Calculated properties

Q: What does r2SCAN+D4 give for LuOI (Cmcm)?
A: The mean atomic volume is 27.1 Å³/atom.
In the lab, LuOI (P4/nmm) shows a volume of 22.80 Å³/atom (293 K, diffraction).

Task: estimate the r2SCAN result for ThP2O7 (thorium pyrophosphate) (P212121).
Answer: mean atomic volume 17.4 Å³/atom

Q: What does r2SCAN give for Ba2PtIrN2 (P42/mmc)?
A: The net spin moment is 0.00 μB per atom.

Q: What does r2SCAN give for BaAu4Cd2 (I4/mmm)?
A: The mean atomic volume is 22.0 Å³/atom.

Task: estimate the r2SCAN result for Th3Ir (I-42m).
Answer: enthalpy of formation -0.51 eV/atom

Q: What does r2SCAN+rVV10 give for SbOF (antimony(III) oxyfluoride) (P212121)?
A: The theoretical band gap E_g is 4.00 eV.

Q: What does r2SCAN+rVV10 give for PdSeF (P42/mmc)?
A: The mean atomic volume is 19.8 Å³/atom.

Q: What does r2SCAN+rVV10 give for Na2HgF2 (I4/mmm)?
A: The density ρ is 5.80 g/cm3, the energy above the convex hull of competing phases is 124 meV per atom, the cohesive energy E_c is 3.22 eV/atom and the density of states at the Fermi energy is 0.05 per eV per atom.

Task: estimate the anisotropic Eliashberg theory in r2SCAN result for AlB2-type niobium diboride.
Answer: T_c (anisotropic Eliashberg, r2SCAN) 13.1 K
In experiments on NbB2 (P6/mmm), the superconducting temperature is 0.62 K (AlB2 type).

Q: What does PBEsol against the same mixture give for V3CAs (Cmcm) (compare: mixture)?
A: The formation energy with respect to competing phases (PBEsol) is -18 meV per atom.

Q: What does r2SCAN+D4 give for HgXe3 (P63/mmc)?
A: The electron effective mass is 1.01 m0.

Q: What does r2SCAN give for Ti6Sn2B (P-62m)?
A: The density ρ is 5.88 g/cm3, the cohesive energy E_c is 4.97 eV/atom and the density of states at the Fermi energy is 0.585 per eV per atom.

Task: estimate the r2SCAN result for Pd2As (Fm-3m).
Answer: solar absorptance α_s (flat surface) 35 %, negative of the ratio of the real to the imaginary part of the permittivity at 800 nm 1.64, spectral reflectance at 800 nm 77 %, visible light transmission (VLT) at 10 nm film thickness 52 % and ΔR between polarizations at 800 nm 0 points

Q: What does r2SCAN give for Li2HfWO6 (R3)?
A: The static relative permittivity is 35.7.

Q: What does phonons alone in PBEsol, at 300 K give for 1T-silicon ditelluride?
A: The electron λ_mfp(300 K) is 3.4 nm.

Task: estimate the anisotropic Eliashberg theory in PBEsol result for LiTi2TcIn2 (P4/mmm).
Answer: critical temperature within the anisotropic Migdal–Eliashberg formalism 2.9 K